Computed values

Task: estimate the r2SCAN meta-GGA result for ZrReNi2B2 [Cmmm].
Answer: modulus of elasticity in shear 135 GPa and Young's modulus E 343 GPa

Task: estimate the HSEsol result for NaAgS [Pnma].
Answer: formation energy from the elements -0.7 eV per atom

When K2Cd3Te4 (phase not stated) is measured, the band gap is 2.26 eV.
Q: What does r2SCAN+rVV10 give for K2Cd3Te4 [P42/mcm]?
A: The calculated electronic band gap is 1.6 eV.

Q: What does DFT (PBE) give for KMnTe2 [I-4m2]?
A: The net magnetic moment μ is 1.0 μB/atom.

Q: What does DFT (PBE) give for Cs₂CaF₄ (cesium calcium fluoride) [No. 139]?
A: The cell volume per atom is 22 Å³ per atom.

Q: What does r2SCAN meta-GGA give for the Yb-Zn-In compound YbZnIn [No. 194]?
A: The formation energy from the elements is -0.5 eV per atom.

Q: What does r2SCAN meta-GGA give for HfTaN2 [P63/mmc]?
A: The ρ_calc is 14.21 g/cm^3, the cohesive energy E_c is 7.33 eV per atom and the total DOS at the Fermi energy is 0.298 per eV per atom.

Q: What does r2SCAN meta-GGA give for YNaSi₂O₆ [No. 14]?
A: The cell volume per atom is 13 Å³ per atom.

Q: What does r2SCAN meta-GGA give for U₅P₂S₃ [No. 166]?
A: The net magnetic moment μ is 1.3 μB/atom.

Q: What does HSE06+D3 give for matlockite-type PbIF?
A: The calculated smallest direct gap is 2.48 eV, the ρ_calc is 7.73 g/cm^3 and the decomposition energy ΔE_d (compound minus competing phases) is -18 meV/atom.

Q: What does r2SCAN meta-GGA give for LaSmSb [I4/mmm] (remark: 4f moments left out)?
A: The maximum magnetic moment on an individual atom is 0.38 Bohr magnetons, the saturation magnetisation μ_0M_s is 0.15 T, the unsigned degree of spin polarisation at E_F is 6 % and the energetic preference for ferromagnetism over the lowest-lying alternative ordering is 10 meV per magnetic atom.

Q: What does r2SCAN+rVV10 give for SiF₃ [No. 14]?
A: The formation energy from the elements is -3.1 eV per atom.

Task: estimate the HSE06 hybrid DFT result for Cs₃TlBr₄ (cesium thallium bromide) [No. 141].
Answer: calculated smallest direct gap 4.90 eV

In experiments on BaZr0.5Sn0.5O3 (alloy, Pm-3m), the band gap is 4.2 eV (UV-vis diffuse reflectance at room temperature).
Q: What does HSEsol give for Ba2ZrSnO6 [P4/mmm]?
A: The calculated electronic band gap is 5.3 eV.

Q: What does r2SCAN+D4 give for Bi₂Ge₂Te₂Se₃ [No. 164]?
A: The calculated electronic band gap is 0.0 eV.

Task: estimate the HSE06 hybrid DFT result for Ba₂HfMoO₆ (barium hafnium molybdenum oxide) [No. 123].
Answer: net magnetic moment μ 0.0 μB/atom